Benchmark for Ba2FeWO6 (I4/mmm)

Lattice constant a. Calculations give 5.9 Å with PBE+U. In the lab it is 5.745 Å (diffraction).

Volume. Calculations give 13.63 Å³/atom with r2SCAN+U and 14.12 Å³/atom with PBE+U. In the lab it is 13.38 Å³/atom (diffraction).

Lattice constant c. Calculations give 8.111 Å with PBE+U. Experiment gives 8.111 Å (diffraction).